Computed values

ScGa2AlN4 (Pm) by PET-OMAD-S+D3(BJ) (machine-learned potential) => volume 12 Å³ per atom
CdZn3S3Se (P3m1) by GGA-PBEsol => volume 21 Å³ per atom
ordered CdS0.5Se0.5 (P4/mmm, No. 123) by vdW-DF-C09 => volume 21 Å³ per atom
Ga3P2As (P3m1), +2.25% uniaxial strain along [0001] by LDA => volume 21 Å³ per atom
ZnSiP2 (P3m1, No. 156) by r²SCAN => volume 19 Å³ per atom
Sn4C3Ge (P3m1, No. 156) by rev-vdW-DF2 => volume 19 Å³ per atom
WRe7 (Pmmm), -1.5% uniaxial strain along [100] by GGA-PBEsol => volume 15 Å³ per atom
KLaTiO4 (P4/nmm) by MACE-MPA-0 (machine-learned potential) => volume 15 Å³ per atom; vs experiment: volume 14.20 Å³/atom (298 K, diffraction)
ScTi3C4 (Cmmm, No. 65), -1.5% biaxial strain in the (010) plane by GGA-PBEsol => volume 10 Å³ per atom
ordered CaZr0.5Hf0.5O3 (Fm-3m, No. 225) by GGA-PBEsol => volume 14 Å³ per atom
Ag3BO3 (R32, No. 155), +2.4% uniaxial strain along [0001] by PET-OMat-S (machine-learned potential) => volume 14 Å³ per atom; vs experiment: unstrained Ag3BO3 (R32): volume 13.59 Å³/atom (diffraction)
SnSi2 (Cm, No. 8) by r2SCAN+D3(BJ) => volume 24 Å³ per atom
MnAs (P63/mmc), started as wurtzite by PET-OMat-S (machine-learned potential) (remark: not the ground state) => volume 21 Å³ per atom; vs experiment: MnAs (Pnma): volume 16.73 Å³/atom (diffraction)
In2GeSiO7 (Cm, No. 8), +3.6% biaxial strain in the (001) plane by SevenNet-0 (machine-learned potential) => volume 13 Å³ per atom
Li5TaO5 (C2/m), +0.8% uniaxial strain along [100] by rSCAN => volume 10 Å³ per atom
CoNiGeSi (Pm, No. 6) by GGA-PBE => volume 13 Å³ per atom